| crystal | space group | system | method | remark | calculated band gap [eV] | observed |
|---|---|---|---|---|---|---|
| V₂WMoS₈ | P6̄m2 | biaxial ε_∥ = +0.75%, (0001) plane | DFT (LDA) | - | 0.00 | - |
| CuAu-ordered GaAs₀.₅P₀.₅ | P4̄m2 | - | PBE0 | - | 2.37 | GaAs0.5P0.5 (alloy, F-43m): band gap 2.0 eV (300 K) |
| MoW3Te8 | Imm2 | -0.75% uniaxial strain along [001] | DFT (r2SCAN) | doubtful: the k-points may have missed a band edge, or a crossing of bands | 0.87 | - |
| ordered W₀.₅Mo₀.₅S₂ | - | nanosheet, in-plane uniaxial ε = -0.75%, ⊥ shortest lattice translation | hybrid DFT (HSE06) | - | 2.24 | - |
| cubic lead titanate | - | - | RPBE | - | 1.71 | - |
| ordered In₀.₅Al₀.₅Sb | P3m1 | (0001) biaxial strain, ε_∥ = +1%, ε_⊥ = 0 | RPBE | - | 0.00 | - |
| NbSnTe₄ | P3m1 | biaxial ε_∥ = +1.5%, (0001) plane | revPBE | - | 0.00 | - |
| NaLiNb₂O₆ | Cmmm | - | HSE06@PBE | - | 3.55 | - |
| cesium peroxide | Immm | biaxial ε_∥ = +2%, (100) plane | HSE06@PBE | - | 3.43 | - |
| VReSe4 | P-6m2 | - | DFT (r2SCAN) | - | 0.00 | - |
| Fe2P-type barium iodide | - | - | HSE06@PBE | - | 3.77 | - |
| YVO₃ | Imma | - | r2SCAN+rVV10 | - | 0.00 | YVO3 (orthorhombic perovskite, G-type spin and C-type orbital order, Pnma): band gap 1.5 eV (single crystal, 10 K, reflectivity with Kramers-Kronig analysis) |
| EuZnSiSe₄ | Ama2 | biaxial ε_∥ = +1%, (010) plane | DFT (LDA) | - | 0.00 | - |
| Mg2PtO4 | Imma | -0.75% uniaxial strain along [001] | DFT (LDA) | - | 1.02 | - |
| ordered Ge₀.₂₅Si₀.₇₅ | Pmm2 | - | DFT (r2SCAN) | - | 0.66 | - |
| β-quartz silica | - | biaxial ε_∥ = +3%, (0001) plane | PBE0@PBE | - | 8.08 | unstrained SiO2 (quartz, P3121): band gap 9.0 eV (approximate) |